Calculated properties

[r²SCAN] CuFe₅N₄ [No. 1]: volume = 11 Å³ per atom
[r2SCAN+rVV10] Sc₂Te₃ (scandium sesquitelluride) [No. 70]: volume = 30 Å³ per atom; vs lab value: volume = 29.41 Å³/atom (298 K, diffraction)